Ta$_{2}$O$_{5}$ (Pmm2) by AM05 (remark: doubtful: it includes the strain energy of another functional's geometry) → formation energy per atom -2.74 eV atom⁻¹ [expt.: Ta2O5 (phase not stated): formation enthalpy = -486 kcal/mol, or -3.011 eV/atom (298 K)]
ErHf (P$\bar{6}$m2) by revPBE → density of electronic states g(E) within roughly 0.2 eV on either side of the Fermi level 7.468 states/eV per atom, mean carrier speed at the Fermi energy 0.576 10⁵ m/s, near-E$_{F}$ spin polarization -83.51 %, maximum site-projected spin moment 2.439 Bohr magnetons
K$_{2}$PtC$_{2}$ (P$\bar{3}$m1) by optB88-vdW → calculated electronic band gap 0.98 eV
ThAl$_{2}$C (R$\bar{3}$m) by PBEsol (remark: doubtful: it relaxed to a cell whose proportions differ from the given one's by over 8%) → cell volume per atom 18.5 Å³/atom
CoNi$_{3}$AgCd$_{3}$ (P4mm) by PBE → cell volume per atom 15.5 Å³/atom
4H-SiC, (0001) in-plane biaxial strain of -2.4% by Tersoff (force field) → E$_{strained}$ − E$_{unstrained}$ 23.24 meV per atom, mean in-plane normal stress in the tension-positive convention -15.59 GPa
YLu3Ni4Sb4 (P-43m), at 12 GPa by HSE03 → calculated smallest direct gap 0.306 eV
Ga$_{2}$S$_{3}$ (P$\bar{3}$m1), same cell size and shape as In$_{2}$S$_{3}$ by PET-OMat-S+D3(BJ) (machine-learned potential) → elastic constant C$_{44}$ 5.91 GPa, Poisson's ratio (Voigt–Reuss–Hill average) 0.172
InGa$_{2}$Al$_{3}$Sb$_{6}$ (Cm) by PBEsol → reciprocal of the direction-averaged inverse hole effective mass 0.084 mₑ
Hf$_{2}$WTiO$_{8}$ (Cmm2) by PBEsol → net magnetization 0.17 Bohr magnetons per atom
LaPd3Se4 (Pm-3n), -0.75% biaxial strain in the (110) plane by PBE → E$_{strained}$ − E$_{unstrained}$ 0.900 meV per atom, mean in-plane normal stress in the tension-positive convention -0.797 GPa
CuGaCl$_{4}$ (C2/m) by rev-vdW-DF2 → cell volume per atom 21.3 Å³/atom [expt.: CuGaCl4 (P-42c): volume = 24.90 Å³/atom (288 K, diffraction)]
2H delafossite CuAlO$_{2}$, (0001) in-plane biaxial strain of -1.2% by r2SCAN → lowest optical-branch frequency at the BZ center (negative for an imaginary mode) 77.25 cm^-1
VHfTaC$_{3}$ (P3m1), (0001) in-plane biaxial strain of +1% by PET-OMAD-S (machine-learned potential) → E$_{strained}$ − E$_{unstrained}$ 3.247 meV per atom, mean in-plane normal stress in the tension-positive convention 4.959 GPa
ScAlNb$_{2}$O$_{8}$ (C222), +3.6% equibiaxial strain in (010), other strain components zero by r2SCAN → E$_{strained}$ − E$_{unstrained}$ 43.07 meV per atom, mean in-plane normal stress in the tension-positive convention 14.56 GPa
NbMoPt$_{4}$Si$_{6}$ (Pm), uniaxial strain ∥ [010]: -0.5% by PBEsol → calculated electronic band gap 0.00 eV